With MACE-MPA-0 (machine-learned potential), we obtain for Ga7AlP6Sb2 (Pm) (-2% biaxial strain in the (001) plane) a volume of 22.5 Å³ per atom.
Calculations on WMo3N4 (C2/m) (-1.5% uniaxial strain along [010]) with PBEsol yield a volume of 9.8 Å³ per atom.
With r2SCAN, we obtain for InSe (indium selenide) (I4/mcm) a volume of 28.3 Å³ per atom.
With RPBE, we obtain for HfTi5N6 (hafnium titanium nitride) (C2/m) (-0.8% biaxial strain in the (010) plane) a volume of 10.1 Å³ per atom.
With PBE+D3(BJ), we obtain for 3R-GaSe (+2% biaxial strain in the (0001) plane) a volume of 25.2 Å³ per atom. In the lab, unstrained GaSe (P63/mmc) shows a volume of 24.24 Å³/atom (diffraction).
Calculations on Mg2VMn2O8 (Pmn21) with PBE+U yield a volume of 10.7 Å³ per atom.
Calculations on Be2LuN2Cl (P-6m2) with PET-MAD-S 1.6+D3(BJ) (machine-learned potential) yield a volume of 11.1 Å³ per atom.
With SevenNet-0 (machine-learned potential), we obtain for TlNaSb2Se4 (C2/m) (-1% uniaxial strain along [001]) a volume of 28.2 Å³ per atom.
With PET-OMat-S (machine-learned potential), we obtain for ZrGe3O8 (C222) (-2% biaxial strain in the (100) plane) a volume of 11.6 Å³ per atom.
Calculations on zinc blende AlN (at 3 GPa) with PBE yield a volume of 10.5 Å³ per atom. Measurements on AlN (P63mc) at ambient pressure find a volume of 10.43 Å³/atom (diffraction).
With PBE, we obtain for InSb (indium antimonide) a volume of 36.5 Å³ per atom. Experimentally, InSb (F-43m) has a volume of 33.98 Å³/atom (diffraction).
With rVV10, we obtain for TiZnTe4 (titanium zinc telluride) (P2/m) a volume of 29.4 Å³ per atom.
With PET-OMAD-S (machine-learned potential), we obtain for Y2Sc4InN7 (Cm) a volume of 12.2 Å³ per atom.
Calculations on NbWO5 (niobium tungsten oxide) (Amm2) with WC yield a volume of 13.6 Å³ per atom.
Calculations on hcp Tc (P63/mmc) (-1.2% uniaxial strain along [1-100]) with r2SCAN yield a volume of 14.2 Å³ per atom. As measured, unstrained Tc (P63/mmc) has a volume of 14.30 Å³/atom (diffraction).
Calculations on ordered Si0.5Sn0.5 (P6_3/mmc) with PBE yield a volume of 23.3 Å³ per atom.